DFT results

cubic ScPdPtSn (F-43m) was studied in optB86b-vdW, where its mean atomic volume equals 17.6 Å^3/atom. rhombohedral Hg2Cd3S4Se (R3m) ((0001) plane strained biaxially by +3%) was studied in DFT (LDA), where its mean atomic volume equals 26.0 Å^3/atom. PbZnBr2I2 (C2/m) was studied in r2SCAN+D3(BJ), where its mean atomic volume equals 33.7 Å^3/atom. tetragonal Ba2Sr2P2O (I4/mmm) was studied in DFT-PBEsol, where its mean atomic volume equals 27.5 Å^3/atom. Within DFT-PBEsol, cubic YNbO4 (F-43m) is found to have a mean atomic volume of 31.8 Å^3/atom. As measured, YNbO4 (C2/c) has a volume of 12.36 Å³/atom (diffraction). AlB2-type ZrB2 (P6/mmm) (+1% biaxial strain in the (10-10) plane) was studied in DFT (LDA), where its mean atomic volume equals 10.1 Å^3/atom. As measured, unstrained ZrB2 (P6/mmm) has a volume of 10.18 Å³/atom (diffraction). Within PET-OMat-S (machine-learned potential), hexagonal Nb3Co2Ga3 (P-62m) is found to have a mean atomic volume of 15.4 Å^3/atom. Ba2HfZrO6 (Fm-3m) (-1% biaxial strain in the (001) plane) was studied in DFT (r2SCAN), where its mean atomic volume equals 14.4 Å^3/atom.